DFT results

Q: What does DFT-PBEsol give for magnesium germanium nitride (MgGeN2) (P3m1, trigonal) (under an applied pressure of 8 GPa)?
A: The calculated smallest direct gap is 0.447 eV.
As measured, MgGeN2 (Pna21) has a band gap of 4.28 eV (film, optical transmittance).

Q: What does HSE06@PBE give for PbCdSe2 (P3m1, trigonal) (under an applied pressure of 2 GPa)?
A: The calculated smallest direct gap is 2.187 eV.

Task: estimate the HSE06@PBE result for GaAl3O6 (Cm, monoclinic).
Answer: calculated smallest direct gap 5.663 eV
In experiments on GaAl3O6 (alloy, R-3c), the band gap is 7.88 eV (film, XPS energy-loss onset).

Q: What does DFT-PBE give for ScBa2NbO6 (P4/mmm, tetragonal) (biaxially strained by +4.5% in the (001) plane)?
A: The calculated smallest direct gap is 0.768 eV.

Q: What does HSE06@PBE give for chalcopyrite MgSiP2 (I-42d) (+0.8% uniaxial strain along [001])?
A: The calculated smallest direct gap is 1.984 eV.
Experimentally, unstrained MgSiP2 (chalcopyrite, I-42d) has a band gap of 2.34 eV (UV-vis-NIR transmittance).

Task: estimate the PBE0 result for Y2ScInN4 (I-4m2, tetragonal).
Answer: calculated smallest direct gap 2.570 eV

Q: What does LDA (VWN) give for rhombohedral germanium telluride?
A: The calculated smallest direct gap is 0.746 eV.

Q: What does PBE0@PBE give for Na2TaNbO6 (R3, rhombohedral) ((0001) plane strained biaxially by +1.5%, remaining dimensions unchanged)?
A: The calculated smallest direct gap is 6.878 eV.

Q: What does rVV10 give for Pt2S3Se (P3m1, trigonal) (remark: doubtful: the gap is so narrow that the bands may be crossed or inverted)?
A: The calculated smallest direct gap is 0.551 eV.

Task: estimate the DFT-PBE result for Al4AsSb3 (R3m) (+3% biaxial strain in the (0001) plane).
Answer: calculated smallest direct gap 0.249 eV

Q: What does HSEsol give for chalcopyrite lithium indium telluride?
A: The calculated smallest direct gap is 2.017 eV.
Measurements on it find a band gap of 1.46 eV (chalcopyrite).

Task: estimate the HSE06@PBE result for Cs2CdSe2O6 (R-3m, rhombohedral) (biaxially strained by -1.5% in the (10-10) plane).
Answer: calculated smallest direct gap 5.737 eV